Computed values

DFT (PBEsol) gives AlB2-type zirconium diboride (P6/mmm) (-3% axial strain along [1-100] at fixed cross-section) an electronic DOS in a window of about ±0.2 eV centered on the Fermi energy of 0.099 states/eV per atom, an energy relative to the unstrained structure of 17.59 meV/atom and a σ (uniaxial, tension positive) of -19.30 GPa.
MACE-MPA-0 (machine-learned potential) gives Cd$_2$Pb$_5$Se$_2$Te$_5$ (R3m) a cell volume per atom of 32 A^3/atom.
DFT (PBEsol) predicts that Al2SSe2 (Immm) has a cell volume per atom of 20 A^3/atom.
DFT (PBEsol) predicts that GaNiTa (Cmcm) has a cell volume per atom of 14 A^3/atom.
DFT (PBEsol) predicts that Mo$_2$MnMgO$_8$ (P2) (+1% biaxial (010) strain at constant perpendicular cell length) has a direction-averaged hole mass m$_h$ (harmonic mean) of 1.079 mₑ, a largest local magnetic moment (spin contribution) of 4.162 μB, an energy relative to the unstrained structure of 1.890 meV/atom and an average of the two in-plane principal stresses (tension taken as positive) of 3.233 GPa.
RPA@r2SCAN predicts that TiSi3TaC5 (P3m1) has a formation enthalpy of -0.1 eV atom⁻¹.
TPSS predicts that AuPt (Pm-3m) has a cell volume per atom of 16 A^3/atom.
r2SCAN meta-GGA gives InAgTeS (I2$_1$2$_1$2$_1$) (uniaxial [100] strain of -1%) a cell volume per atom of 29 A^3/atom.
HSE06 hybrid DFT predicts that ZnAg$_2$FeO$_4$ (P2/m) (parallel (FM) spin order) has a net spin moment of 0.2 μB per atom.
r2SCAN+D3(BJ) predicts that PtHf$_3$S$_4$Te$_4$ (P2/m) (biaxial ε$_∥$ = +1%, (100) plane) has a calculated E$_g$ of 0.0 eV.
DFT (PBEsol) predicts that Al$_3$In$_2$N$_4$P (I-4m2) has an electronic DOS in a window of about ±0.2 eV centered on the Fermi energy of 0.072 states/eV per atom.
PET-OMat-S (machine-learned potential) predicts that In$_2$AlCu$_3$Pt$_6$ (C2/m) has a formation enthalpy of -0.5 eV atom⁻¹.
DFT-LDA gives IrHfSb (P4/nmm) (remark: doubtful) an electronic DOS in a window of about ±0.4 eV centered on the Fermi energy of 0.365 states/eV per atom.
revTPSS gives Hf2PdSi2 (P4/mbm) an electronic DOS in a window of about ±0.2 eV centered on the Fermi energy of 0.345 states/eV per atom.
LDA+U+SOC gives GdSc2ZnN (P4/mmm) an electronic DOS in a window of about ±0.2 eV centered on the Fermi energy of 0.791 states/eV per atom, a largest local magnetic moment (spin contribution) of 6.913 μB and a largest single-atom μ$_{orb}$ (magnitude) of 0.002 μB.
r2SCAN meta-GGA predicts that Sn$_4$CuPd$_2$Ni (C2/m) (uniaxial [001] strain of +1.2%) has an electronic DOS in a window of about ±0.2 eV centered on the Fermi energy of 0.448 states/eV per atom, an energy relative to the unstrained structure of 0.565 meV/atom and a σ (uniaxial, tension positive) of 0.768 GPa.
GAM predicts that Ag2Si3 (P63/mmc) (on the lattice of Ag2Ge3) has a calculated E$_g$ of 0.0 eV.
DFT-LDA predicts that VSCl (C2/m) has an electronic DOS in a window of about ±0.2 eV centered on the Fermi energy of 0.683 states/eV per atom.
r2SCAN meta-GGA gives Nb2Rh2TlSb (I-42d) a direction-averaged hole mass m$_h$ (harmonic mean) of 0.285 mₑ, a Hill-averaged shear modulus G$_H$ of 62.46 GPa, a VRH-averaged elastic modulus E of 166.4 GPa, an elastic constant C$_{11}$ of 245.9 GPa and an elastic constant C$_{12}$ of 124.6 GPa.
r2SCAN meta-GGA gives SnGe$_4$SiN$_8$ (Pm) a minimum distance from Sn to its nearest neighbors of 1.948 Å and a longest Sn bond length in the first coordination shell of 2.012 Å.
MS-B86bl gives Sn$_2$SO$_5$ (P-42$_1$c) (remark: doubtful: it includes the strain energy of another functional's geometry) a formation enthalpy of -1.2 eV atom⁻¹.
SevenNet-l3i5 (machine-learned potential) gives AlB2-type chromium diboride a cell volume per atom of 8 A^3/atom. In the lab, it shows a volume of 7.82 Å³/atom (diffraction).
MACE-MPA-0 (machine-learned potential) gives Nb2CoAl3 (R-3m) a Hill-averaged shear modulus G$_H$ of 92.80 GPa, a VRH-averaged elastic modulus E of 232.4 GPa, an elastic constant C$_{11}$ of 279.6 GPa, an elastic constant C$_{12}$ of 87.58 GPa, an elastic constant C$_{13}$ of 99.61 GPa and an elastic constant C$_{33}$ of 275.6 GPa.
r2SCAN meta-GGA predicts that Al$_3$Ga$_4$P$_3$Sb$_4$ (R3m) (biaxial ε$_∥$ = +1.6%, (0001) plane) has a length of lattice vector a of 4.214 Å, a cell length c of 70.70 Å, a D$_{calc}$ of 4.306 g/cm3, a ⟨d$_{NN}$⟩ of 2.489 Å, a minimum distance from Sb to its nearest neighbors of 2.610 Å and a longest Sb bond length in the first coordination shell of 2.675 Å.